Calculated properties

[r²SCAN+rVV10] SnGe3(SeO3)8 in P-1: mean atomic volume = 14.3 Å^3/atom
[r²SCAN+rVV10] LiCaPrBONTe2 in C2: mean atomic volume = 21.6 Å^3/atom
[r²SCANh] Bi3HfTiTa11O36 in P1: mean atomic volume = 12.4 Å^3/atom
[r²SCAN] Ca2Cu6Pt7AuO24 in P-1: mean atomic volume = 10.6 Å^3/atom
[r²SCAN] Pt3Au in #160: mean atomic volume = 15.8 Å^3/atom
[r²SCAN] Na2Ti2As2O in #139: mean atomic volume = 18.0 Å^3/atom
[r²SCAN] Al2V4O13 in #12: mean atomic volume = 11.2 Å^3/atom
[HSE06+D3] MoAs2Se in #2: mean atomic volume = 19.7 Å^3/atom
[r²SCAN] Zr10Ta7C16O2 in #164: mean atomic volume = 12.2 Å^3/atom
[r²SCAN] B2 NiGa in #221: mean atomic volume = 11.9 Å^3/atom [experimental value: volume 12.02 Å³/atom (diffraction)]
[r²SCAN] KNaLa2Ag(BO3)3 in Ima2: mean atomic volume = 13.2 Å^3/atom
[r²SCAN] HfZrO4 in #19: mean atomic volume = 11.7 Å^3/atom
[r²SCAN] Ti2W in #164, non-spin-polarized: mean atomic volume = 16.3 Å^3/atom
[r²SCAN+rVV10] SrBi4ZnO12 in #11: mean atomic volume = 14.9 Å^3/atom
[r²SCAN] RuIr4Pd2Hg2CdGa6 in #25: mean atomic volume = 15.5 Å^3/atom
[r²SCAN] Co2IrPd6Pt in P4/nmm: mean atomic volume = 14.2 Å^3/atom